First-principles data

Cs2In2(Te4O10)(TeO3)2 (space group No. 2) by r2SCAN -> theoretical smallest direct gap 3.61 eV
CdFe2O4 spinel ferrite by revPBE -> atomic volume 12.4 A^3/atom
CeRhAs (space group No. 62) by LDA -> total magnetic moment per atom 0.00 μB per atom
monoclinic zinc tungstate by BEEF-vdW -> atomic volume 11.5 A^3/atom; vs expt.: volume 11.03 Å³/atom (diffraction)
tetradymite-type Sb2Te2Se by HSEsol -> atomic volume 30.0 A^3/atom; vs expt.: volume 30.32 Å³/atom (302 K, diffraction)
TlPbI3 (thallium lead iodide) (space group No. 63) by rev-vdW-DF2 -> unit-cell edge length a 4.629 angstrom, lattice parameter b 14.963 angstrom, cell parameter along the c axis 11.870 angstrom; vs expt.: a = 4.622, b = 14.871, c = 11.814 Å (295 K, powder X-ray diffraction, on the paper's own axes)
Th3P4-type La3Te4 by HSE06+D3 -> atomic volume 30.1 A^3/atom; vs expt.: volume 31.88 Å³/atom (diffraction)
MnI2 (space group P-3m1) by r2SCANh (remark: in its own antiferromagnetic order) -> total magnetic moment per atom 0.00 μB per atom